compound  space group  theory  result  measured
Mo2N  I41/amd  PBE0  volume 12 A^3/atom  volume = 11.76 Å³/atom (diffraction)
AlB2-type LuB2  -  RPBE  volume 11 A^3/atom  volume = 11.26 Å³/atom (diffraction)
Ca2 N1  R-3m, #166  vdW-DF-cx  cell parameter a 3.563 Å; unit cell dimension c 19.008 Å  a = 3.624, c = 19.1 Å (powder diffraction)
cubic Laves phase HfZn2  -  r2SCANh  volume 16 A^3/atom  volume = 16.34 Å³/atom (diffraction)